According to an optimally tuned hybrid (PBE-based), trigonal Na6K2RbSb3 [P-3m1] has a tuned share of exact exchange at short range of 40.7 % and a spread of the Wannier function that it's tuned on of 3.96 Å².
According to r²SCAN, tetragonal Os3Zr5C [P4/mmm] has a bulk modulus of 198 GPa.
According to r2SCAN+rVV10, tetragonal AcTlS2 [P4/mmm] has a magnetic moment of 0.00 μB per atom.
At the r2SCAN+U+rVV10 level, hexagonal nickel oxide [P63/mmc] shows a volume of 9.2 Å³ per atom. Experimentally, NiO (Fm-3m) has a volume of 9.12 Å³/atom (diffraction).
According to r²SCAN, hexagonal TiGe2N4 [P63/mmc] has a volume of 11.5 Å³ per atom.
At the r²SCAN level, orthorhombic ZnRhTa [Cmcm] shows a calculated band gap of 0.00 eV.
At the r²SCAN level, trigonal Bi2CaTeSe3 [P3m1] shows a magnetic moment of 0.00 μB per atom.
At the r²SCAN level, orthorhombic GaZnMn6Nb6Si4 [Pmm2] shows a density of 6.99 g/cm³, an energy above competing phases of 43 meV/atom, a cohesive energy of 4.95 eV/atom and a states at Fermi level of 0.35 per eV per atom.
At the r²SCAN level, monoclinic V3BaNS4 [P21/c] shows a magnetic moment of 0.00 μB per atom.
According to r2SCAN+U+rVV10, monoclinic FeSb3O6 [P21/c] has a density of 5.84 g/cm³ and an energy above competing phases of 24 meV/atom.
According to r2SCAN+U, orthorhombic Mn3BeO4 [Pmn21] has a bulk modulus of 139 GPa.
According to r2SCAN+DMFT at 600 K with a fixed double counting, trigonal Co7Mn3Dy2 [P-3m1] (double counting: fixed, kelvin: 600) (remark: 4f levels left out) has a magnetic ions' share of the states at the poorer edge of the gap by DMFT, taken as 0 if there is no gap or a wide band sets it of 0.00 %.
At the r2SCAN+rVV10 level, the (100) surface of MgHgGe [Pnma] (remark: perhaps lowered by a distortion) shows a surface energy of 0.55 J/m².
According to r²SCAN, trigonal AgNaSiF6 [P-31c] has a magnetic moment of 0.00 μB per atom.
According to r²SCAN, CaAgCuCl4 [Pnma] has a formation energy of -1.51 eV per atom.
According to r²SCAN, a (11-20) slab of trigonal Al4Cr4V3Nb [P-3m1] has a work function of 4.66 eV.